Q: What does r2SCAN+U give for double perovskite Ca2FeTaO6 (for T = 600 K)?
A: The κ_lat is 2.9 W/mK, the κ_lat without phonon-isotope scattering is 2.9 W/mK, the phonon thermal conductivity κph in grains of size 100 nm is 2.5 W/mK, the lattice thermal diffusivity αL is 0.87 mm²/s, the isochoric volumetric heat capacity is 3.31 MJ/(m³ K) and the anharmonic phonon line width in % of frequency (heat-capacity-weighted average) is 5.2.

Task: estimate the r2SCAN+SOC result for TmCuSn in P63/mmc (remark: The undoped crystal's own electrons and holes change the coefficient by 10 μV/K or more up to 10²¹ per cm³ at 300 K, up to 10²¹ at 600 K and up to 10²¹ at 900 K, and the second set's often at heavier doping and lower temperature too. Those values, of which some even have their sign reversed, hang on the overlap, and on giving electrons and holes the same relaxation time. r2SCAN can close a real gap. In the DFT code and without spin-orbit coupling, HSE06 gives these bands no gap).
Answer: 300 K thermoelectric power (TEP) without doping -2 μV K⁻¹, 600 K thermoelectric power (TEP) without doping -4 μV K⁻¹ and 900 K thermoelectric power (TEP) without doping -5 μV K⁻¹

Q: What does r2SCAN give for Y3SbO7 in P-1 (at 300 K)?
A: The frequency below which phonons contribute 50% of κL is 55 cm-1 and the frequency below which phonons contribute 90% of κL is 183 cm-1.

Task: estimate the r2SCAN result for rorisite (CaClF) in P4/nmm, #129 (for T = 300 K).
Answer: frequency below which phonons contribute 50% of κL 106 cm-1 and frequency below which phonons contribute 90% of κL 264 cm-1

Task: estimate the r2SCAN result for BaPbF6 in R-3, #148.
Answer: static k value 9.7

Q: What does HSE06 give for CaTiO3 in Imma?
A: The electronic part of the relative permittivity (εel) is 5.04, the index of refraction is 2.24, the birefringence δ is 0.012, the reflectivity below the band gap is 0.147 and the electronic part of the polarisability (αel) is 7.66 Å³ per formula unit.
Measurements on CaTiO3 (Pnma) find an electronic permittivity of 5.7 (single crystal, infrared reflectivity fit). Measurements on CaTiO3 (perovskite, Pnma) find a refractive index of 2.38 (at 589 nm, single value) and a size of the birefringence of 0.017 (at 589 nm).

Task: estimate the r2SCAN result for NaPb2IO6 in P21/c.
Answer: electronic part of the relative permittivity (εel) 4.49, lattice contribution to the static dielectric constant 33.1, index of refraction 2.12, birefringence δ 0.086, reflectivity below the band gap 0.129 and electronic part of the polarisability (αel) 18.1 Å³ per formula unit

Q: What does r2SCAN+rVV10 and r2SCAN give for Ag2SnSe2S in Cmc21?
A: The average electronic contribution to the dielectric constant is 9.41.